First-principles data

Q: What does DFT-LDA give for cubic perovskite YAlO3 (space group Pm-3m) (at 20 GPa)?
A: The theoretical Eg is 2.90 eV.

Task: estimate the GFN1-xTB (tight binding) result for SiGe (space group C2/c) (at a pressure of 1 GPa).
Answer: volume per atom 22.8 A^3/atom

Task: estimate the GGA-PBEsol result for Ga2AlN3 (space group P3m1) (+3% biaxial strain in the (0001) plane).
Answer: me* 0.18 m_0

Task: estimate the PET-OMat-S (machine-learned potential) result for SrCuGaP2 (space group I-4m2).
Answer: C44 12.98 GPa

Task: estimate the GGA-PBE result for AgSn3 (space group Cmmm).
Answer: average DOS within approximately ±0.2 eV of the Fermi level 0.427 states/eV per atom and Fermi velocity averaged over the Fermi surface 8.964 10⁵ m/s

Q: What does GGA-PBEsol give for SrBiCuS3 (space group Cmcm)?
A: The theoretical Eg is 1.44 eV.

Q: What does MACE-MPA-0 (machine-learned potential) give for Ni2Ag3Al3 (space group P4mm)?
A: The C11 is 98.09 GPa, the C12 is 112.0 GPa, the C13 is 89.31 GPa, the C33 is 183.3 GPa and the C44 is 61.08 GPa.

Q: What does rSCAN give for a sheet of Hf2Zr2Se4Te3S?
A: The VBM depth below vacuum is 5.30 eV.

Q: What does GGA-PBEsol give for AlInN2 (space group P4/mmm) (in the ScInN2 lattice)?
A: The me* is 0.11 m_0.

Task: estimate the DFT-LDA result for AuAg2Pd3 (space group Amm2).
Answer: volume per atom 15.2 A^3/atom

Task: estimate the SCAN result for In2AlAs2Sb (space group P3m1) (remark: doubtful: it includes the strain energy of another functional's geometry).
Answer: ΔEf -0.31 eV per atom

Task: estimate the GGA-PBEsol result for AgBiSe2 (space group I41/amd).
Answer: volume per atom 24.0 A^3/atom
In the lab, AgBiSe2 (R-3m) shows a volume of 24.77 Å³/atom (diffraction).

Q: What does r2SCAN+rVV10 give for W3HfS8 (space group P-6m2) (remark: doubtful: it includes the strain energy of another functional's geometry)?
A: The ΔEf is -1.07 eV per atom.

Q: What does GGA-PBEsol give for In2GeSiO7 (space group Cm) ([100]–[010] shear strain: +1.5%)?
A: The E_strain is 0.413 meV atom⁻¹ and the shearing stress is 0.758 GPa.

Q: What does GGA-PBE give for Si8Ge3C3Sn2 (space group P3m1) (uniaxial strain ε = +2% along [0001])?
A: The volume per atom is 19.0 A^3/atom.

Task: estimate the revPBE+D3(BJ) result for 4H-ZnS (-4.5% equibiaxial strain in (0001)).
Answer: E_strain 41.94 meV atom⁻¹

Task: estimate the r²SCAN result for HgSiO3 (space group R32).
Answer: volume per atom 10.7 A^3/atom

Task: estimate the GGA-PBEsol result for Au3Ag2Cu2Al2 (space group P3m1).
Answer: average DOS within approximately ±0.2 eV of the Fermi level 0.280 states/eV per atom

Task: estimate the GGA-PBEsol result for GaInAlN3 (space group C2/m).
Answer: theoretical minimum vertical band gap 1.505 eV

Q: What does GGA-PBE give for a sheet of MoS2 (uniaxial strain of +1.5% parallel to the shortest primitive vector)?
A: The VBM depth below vacuum is 5.91 eV.

Q: What does GGA-PBE give for V4MnB2Ge (space group I4/mcm)?
A: The length of lattice vector a is 5.724 angstrom and the lattice constant c is 10.88 angstrom.

Task: estimate the PBE+D3(BJ) result for MgZn5O6 (space group P3m1).
Answer: ΔEf -1.62 eV per atom

Task: estimate the HSE result for Be2Cd2HgSe5 (space group P3m1).
Answer: theoretical minimum vertical band gap 0.906 eV

Task: estimate the GGA-PBE result for Pb2HfTiS6 (space group Pmm2) (at a pressure of 2 GPa) (remark: doubtful).
Answer: me* 0.47 m_0